DFT results

We ran r2SCANh on SiTeS (space group P21/c) and found that its calculated E_gap is 2.86 eV.

When Mg2Ga2Te5 (space group C2) is calculated with HSE06, the calculated E_gap is 2.26 eV.

When ordered In1.5Al0.5Cl3 (space group Cmc21) is calculated with HSE06, the calculated E_gap is 3.17 eV.

We ran HSE06 on Li5NbO5 (space group P-1) and found that its calculated E_gap is 5.52 eV.

We ran HSE06 on ScAlO3 (space group R-3) and found that its calculated E_gap is 6.37 eV.

When Tb7Cu3Te12 (space group P1) is calculated with r2SCAN+rVV10 (remark: 4f levels left out), the calculated E_gap is 0.58 eV.

When SnSb2Te4 (space group R-3m) is calculated with vdW-DF-cx, the calculated E_gap is 0.00 eV.

When Sr2PtGa (space group Amm2) is calculated with rev-vdW-DF2, the calculated E_gap is 0.00 eV.

We ran HSE06 on CdGa10O16 (space group R3m) and found that its calculated E_gap is 3.65 eV.

We ran HSE06 on joegoldsteinite (MnCr2S4) and found that its calculated E_gap is 2.20 eV.

We ran r2SCAN on Zr4Fe2N (space group Fd-3m) and found that its calculated E_gap is 0.00 eV.

We ran HSE06 on Ba2In2O5 (space group Ima2) and found that its calculated E_gap is 2.29 eV. In experiments on it, the optical gap is 2.94 eV (at an unstated temperature, by diffuse reflectance spectroscopy, on a polycrystal).

We ran r2SCAN0 on calcium-ferrite-type CaGa2O4 (space group Pnma) and found that its calculated E_gap is 6.56 eV.

We ran evGW0 on brownmillerite Sr2In2O5 (space group Ima2) and found that its calculated E_gap is 3.07 eV.

We ran HSE06 on LaGaSe2 (space group Pm) and found that its calculated E_gap is 0.95 eV.

When Sr5Cr2N7 (space group P-1) is calculated with TASK, the calculated E_gap is 1.25 eV.